crystal & symmetry & case & experiment & functional & calculated minimum direct band gap [eV] \\
\hline
trigonal B$_{6}$AsSb$_{5}$ & P3m1 & - & - & AM05 & 0.820 \\
monoclinic SiCO$_{4}$ & P2$_{1}$ & - & - & PBE0@PBE & 9.464 \\
monoclinic InGaO$_{3}$ & Cm & uniaxially strained by -2% along [010] & unstrained InGaO3 (β-Ga2O3 type, C2/m): band gap 3.3 eV (approximate) & GGA-PBEsol & 1.265 \\
WMoSTe3 & P3m1 & - & - & GGA-PBEsol & 0.779 \\
orthorhombic InGaAlSb$_{3}$ & Imm2 & - & - & HSE06@PBE & 0.880 \\
InI & Cmcm & - & - & GW (G0W0 from LDA) & 2.065 \\
rhombohedral YAlO$_{3}$ & R32 & uniaxially strained by -3% along [0001] & - & GW (G0W0 from PBE) & 5.885 \\
tetragonal ordered CsPbCl$_{1.5}$Br$_{1.5}$ & P-4m2 & - & CsPbCl1.5Br1.5 (alloy, Pnma): band gap 2.72 eV & GGA-PBEsol & 1.614 \\
beta-TeO$_{3}$ & - & - & - & GGA-PBE & 0.592 \\
MgZnO2 & P4/mmm & - & MgZnO2 (alloy, P63mc): band gap 4.5 eV (film) & PBE0@PBE & 5.601 \\
In4Al2P3As3 & Pmm2 & - & - & GGA-PBEsol & 0.632 \\
tetragonal Pb$_{2}$TiSnO$_{6}$ & P4/mmm & - & - & DFT-LDA & 1.793 \\
trigonal ordered In$_{0.5}$Ga$_{0.5}$N & P3m1 & - & In0.5Ga0.5N (alloy, wurtzite, P63mc): band gap 1.75 eV (film, 295 K, optical absorption) & HSE & 1.441 \\
monoclinic ordered Sn$_{0.25}$Ge$_{0.25}$Si$_{0.5}$O$_{2}$ & C2 & uniaxially strained by +0.8% along [100] & - & DFT-LDA & 3.333 \\
monoclinic LiAgGeS$_{3}$ & P2$_{1}$ & (001) in-plane biaxial strain of +2% & - & HSE03 & 2.325 \\
ZnTe & - & (001) in-plane biaxial strain of -1.5% & unstrained ZnTe (F-43m): band gap 2.26 eV (bulk) & GW (G0W0 from PBE) & 1.989 \\